| Formula | Symmetry | System | Functional | Remark | Result | experiment |
|---|---|---|---|---|---|---|
| NiCu2 | I4/mmm | -2.4% uniaxial strain along [110] | PET-OMAD-S (machine-learned potential) | - | V/N 10.9 Å^3/atom | - |
| NiPtGe | P4/nmm, no. 129 | - | SevenNet-0 (machine-learned potential) | - | formation energy per atom -0.38 eV/atom | - |
| CdCu$_{2}$GeS$_{2}$Se$_{2}$ | Fmm2, no. 42 | -3.6% biaxial strain in the (001) plane, other dimensions held | PET-OMAD-S (machine-learned potential) | - | strain-induced change in total energy 28.99 meV per atom; ⟨σ$_{∥}$⟩ (tension positive) -6.720 GPa | - |
| InGa6P7 | I-4m2 | - | r2SCAN meta-GGA | - | theoretical E$_{g}$^dir 1.742 eV | - |
| Al$_{2}$Co$_{5}$ | R$\bar{3}$m, no. 166 | - | HSE06 hybrid DFT | doubtful | formation energy per atom -0.38 eV/atom | - |
| chalcopyrite SnCdP$_{2}$ | - | +1.5% shear strain between [110] and [001] | HISS | without LO-TO splitting | highest optical phonon frequency at Γ 370 cm⁻¹ | - |
| AuCu | R-3m | - | PET-OMAD-S (machine-learned potential) | - | V/N 14.5 Å^3/atom | AuCu (P4/mmm): volume 14.39 Å³/atom (diffraction) |
| SnTi$_{2}$ZrS$_{8}$ | P2/m, no. 10 | +1.5% biaxial strain in the (001) plane | HSE12s | - | theoretical E$_{g}$^dir 1.255 eV | - |
| AuBa$_{2}$O$_{2}$I | R$\bar{3}$m, no. 166 | - | PBEsol+D3(BJ) | - | theoretical electronic band gap 2.21 eV | - |
| Tl$_{2}$MgCaBr$_{3}$Cl$_{3}$ | P1, no. 1 | - | N12 | doubtful: it includes the strain energy of another functional's geometry | formation energy per atom -1.47 eV/atom | - |
| NbTi4Mo | P3m1 | - | DFT (PBEsol) | - | K$_{0}$ 145 GPa | - |
| B19 IrMo | Pmma, no. 51 | +1% biaxial strain in the (001) plane | HSE06 hybrid DFT | - | mean density of states in a window of roughly ±0.2 eV centred on E$_{F}$ 0.522 states/eV per atom; mean carrier speed at the Fermi energy 6.708 10⁵ m/s; strain-induced change in total energy 6.588 meV per atom; ⟨σ$_{∥}$⟩ (tension positive) 7.171 GPa | - |
| Ga$_{2}$Al$_{2}$SiO$_{8}$ | C2/m, no. 12 | - | r2SCAN meta-GGA | - | V/N 9.9 Å^3/atom | - |
| NbHf$_{2}$TiC$_{2}$ | Pm, no. 6 | - | HISS | - | theoretical electronic band gap 0.00 eV | - |
| KCd2InSe4 | I-42m | - | WC | doubtful: it relaxed to a cell whose proportions differ from the given one's by over 8% | V/N 29.7 Å^3/atom | - |
| wurtzite ZnTe | P6$_{3}$mc, no. 186 | - | HSE06 hybrid DFT | - | theoretical electronic band gap 2.25 eV | ZnTe (P63mc): band gap 2.3 eV (nanostructure, micro-photoluminescence of single nanowires at room temperature) |